* Mn2FePt4Ni4 (Immm): DFT-r2SCAN electronic density of states near the Fermi level (within about 0.4 eV) 0.735 states/eV per atom, spin polarization P close to the Fermi level -42.56 %, maximum local spin moment 3.845 μB, mixing energy relative to Fe3Pt4Ni4 and Mn3Pt4Ni4 in the Immm structure 2.554 meV per atom
* chalcopyrite lithium aluminum telluride(110), slab thickness = 20.2 Å: DFT-HSE06 ionisation energy 6.2 eV
* In4Sn5 (I4/mmm), Ga-for-Sn substitution (next to 8 In and 4 Sn), on 1 of 15 sublattice sites: DFT-r2SCAN (remark: doubtful) electronic density of states near the Fermi level (within about 0.4 eV) 0.443 states/eV per atom
* Sr3SiO (Pnma): DFT-PBEsol theoretical energy band gap 0.3 eV; vs experiment: band gap = 0.84 eV (powder, diffuse reflectance)
* Hf2TaSe6 (C2/m), 2D slab, 1L: r2SCAN+SOC (remark: doubtful) vacuum work function 5.0 eV
* Sr2CaAg6, (10-10)-oriented film, ~7 Å thick ({11-20} of the parent hexagonal lattice): DFT-HSE06 (remark: doubtful: the k-mesh, or the interpolation on it, may be too coarse) electronic density of states near the Fermi level (within about 0.2 eV) 0.247 states/eV per atom
* Rb2K2HgP2 (R-3m), Sb-for-P substitution, on 1 of 8 sublattice sites: AM05 (remark: doubtful: it includes the strain energy of another functional's geometry) ΔE_sub -0.2 eV
* ordered Cd0.75Hg0.25Se0.5Te0.5 (Cmm2), Sb-for-Te substitution, on 1 of 8 sublattice sites: DFT-r2SCAN theoretical largest spacing between adjacent energy levels near the Fermi level 0.367 eV, theoretical HOMO-LUMO gap 0.000 eV
* PdAu4Ag4 (I4/mmm): vdW-DF-cx electronic density of states near the Fermi level (within about 0.2 eV) 0.256 states/eV per atom
* Zr3RuFe2 (P4/mmm): DFT-PBEsol cell length a 3.168 angstrom, unit-cell parameter c 9.466 angstrom, crystallographic density Dx 8.500 g/cm^3, mean NN distance 2.730 angstrom, shortest interatomic distance 2.720 angstrom
* YScPt(10-10) (P-62m), slab thickness = 18.3 Å: rev-vdW-DF2 (remark: doubtful: it includes the strain energy of another functional's geometry) surface energy γ 1.4 J m-2
* Nb2Rh9Zn (P4/mmm), neutral Zn-on-Nb antisite, 48-atom supercell, elemental reference states: DFT-r2SCAN defect formation enthalpy ΔHf 1.9 eV
* KGaSe2(001) (C2/c), slab thickness = 10.7 Å: optB88-vdW (remark: doubtful: it includes the strain energy of another functional's geometry) surface energy γ 0.4 J m-2
* Ba2Cu6P3(10-10) (P-62m), slab thickness = 6.7 Å: DFT-PBEsol vacuum work function 2.6 eV
* Ba2SeTe (P4/mmm), (110) surface, 10.1 Å film: optB86b-vdW CBM depth below vacuum 2.7 eV
* Ru2Pt5AgAl7 (Cm), neutral vacant Ru site (site 1 of 2), 45-atom simulation cell: MS1 electronic density of states near the Fermi level (within about 0.4 eV) 0.534 states/eV per atom
* BaP2O4H4 (P2/c), neutral vacant O site, 44-atom simulation cell: r2SCAN+D3(BJ) mean outward displacement of first-shell atoms from the defect site -0.215 angstrom, largest host-atom relaxation distance 0.228 angstrom
* Cd3S2Se(010) (Fdd2), slab thickness = 6.3 Å: DFT-HSE06 ionisation energy 6.4 eV
* NbNi2 (Fd-3m), Ti-for-Nb substitution, on 1 of 8 sublattice sites: DFT-HSE06 electronic density of states near the Fermi level (within about 0.4 eV) 0.686 states/eV per atom, spin polarization P close to the Fermi level -1.15 %
* BaSrIrGa(11-20) (R3m), slab thickness = 4.3 Å: HSEsol+SOC theoretical energy band gap 0.0 eV
* YPt3As(100) (I4mm), slab thickness = 10.0 Å: DFT-PBEsol vacuum work function 4.0 eV
* V2Ru(10-10) (P-3m1), slab thickness = 10.9 Å: DFT-PBEsol surface energy γ 3.3 J m-2
* Pb4Zn3SnSe4Te4 (C2/m): MACE-MPA-0 (machine-learned potential) atomic volume 29 Å3/atom
* Ca2CdSb2(100) (Cmc21), slab thickness = 9.2 Å: DFT-PBEsol theoretical energy band gap 0.6 eV
* Hf2ZrTiN2 (Amm2), (010) surface, 11.2 Å film: r2SCAN+SOC vacuum work function 3.6 eV
* CsTlBr2 (R-3m), Te-for-Br substitution, on 1 of 14 sublattice sites: SCAN+rVV10 total magnetization of the cell 0.993 μB, maximum local spin moment 0.398 μB
* ordered Sn0.1875Ge0.8125 (Cm), Al-for-Sn substitution (site 3 of 3), on 1 of 6 sublattice sites: DFT-HSE06 (remark: doubtful: it includes the strain energy of another functional's geometry) ΔE_sub 0.1 eV
* Cu2CdGeSSe3(010) (Cm), slab thickness = 8.0 Å: AM05 (remark: doubtful: it includes the strain energy of another functional's geometry) surface energy γ 0.5 J m-2
* ordered Ba0.5Sr0.5AgP (P-3m1), S-for-P substitution, on 1 of 8 sublattice sites: DFT-HSE06 (remark: doubtful: it includes the strain energy of another functional's geometry) ΔE_sub -0.1 eV
* Fr2TaOCl5 (I4mm): DFT-HSE06 theoretical energy band gap 4.2 eV
* BaPd2Ag4(100) (I4/mmm), slab thickness = 10.5 Å: DFT-PBEsol electronic density of states near the Fermi level (within about 0.2 eV) 0.371 states/eV per atom
* lead(IV) sulfide, (010)-oriented film, approximately 10 Å thick, with Mn on the outermost Pb sites: DFT-r2SCAN magnetic moment per atom 1.1 μB per atom